TiVGe2 [R-3m, No. 166] by LAK => volume 16.9 Å³/atom
HfWO5 [Pmn21, No. 31], biaxial ε∥ = +1%, (010) plane by LDA => lattice constant a 3.850 Å, lattice constant b 3.852 Å, lattice constant c 13.26 Å, density 7.471 g/cm³, mean distance to the nearest neighbour 1.891 Å, shortest distance from W to its first shell of neighbours 1.781 Å
B4NPAs2 [Pmm2] by GFN1-xTB (tight binding) => lowest optical phonon at the zone centre (negative if imaginary) -321.4 cm⁻¹
Na3V6N11 [P4bm, No. 100], biaxial ε∥ = +2.4%, (100) plane by r²SCAN => theoretical smallest direct gap 1.387 eV
CoAl3 [P4/mmm, No. 123] by RPBE => formation energy -0.25 eV/atom; vs measured: CoAl3 (phase not stated): formation enthalpy = -36.4 kcal/mol (298 K)
WMoN2 [Pmm2], -1% biaxial strain in the (100) plane by optB86b-vdW => volume 10.0 Å³/atom
GeC [P3m1], -3% biaxial strain in the (0001) plane by r²SCAN (remark: without LO-TO splitting) => highest zone-center phonon frequency 812 cm-1
K2La2V3O10 [I4/mmm, No. 139] by PBE => net magnetic moment 0.14 μB/atom
rock-salt SnS [Fm-3m, No. 225] by LAK => theoretical band gap 0.16 eV; vs measured: SnS (Pnma): band gap = 1.06 eV (single crystal, XPS and inverse photoemission)
HfTi2SiO8 [Pmmm, No. 47] by r²SCAN => mean electron effective mass 1.01 m_e
Mo4FeCoB4 [P4/m] by PW91 => net magnetic moment 0.20 μB/atom
Cd2SeTe [R3m], +1.5% biaxial strain in the (0001) plane by PBE => theoretical smallest direct gap 0.305 eV